Computed values

Crystal  Symmetry  Case  Theory  Remark  Average volume per atom [Å³ per atom]  measured
tetragonal Ba122  -  (110) in-plane biaxial strain of -2.25%  PBE  doubtful  19.3  unstrained BaFe2As2 (I4/mmm): volume 20.43 Å³/atom (293 K, diffraction)
hexagonal Br2 P1 Pb1 Sc1  P-6m2, no. 187  -  rVV10  -  36.0  -
HFeO2  Pmn21  -  LDA  -  6.6  HFeO2 (Cmc21): volume 9.32 Å³/atom (diffraction)
monoclinic ordered GeS0.375Se0.25Te0.375  C2/m, no. 12  pressure: 3 GPa  PBE  -  22.1  -
orthorhombic Ge1 O6 Si2  C222, no. 21  (001) in-plane biaxial strain of +1.2%  PBE  -  15.0  -
cubic C3 N1 Ti4  Pm-3m, no. 221  (001) in-plane biaxial strain of +0.8%  PBEsol  -  9.9  -
monoclinic As1 In3 P2  Cc, no. 9  under uniaxial strain of -0.5% in the [001] direction  PET-OMat-S+D3(BJ) (machine-learned potential)  -  26.5  -
monoclinic Ge1 Hf1 N8 Si4  Pm, no. 6  -  GFN1-xTB (tight binding)  -  12.2  -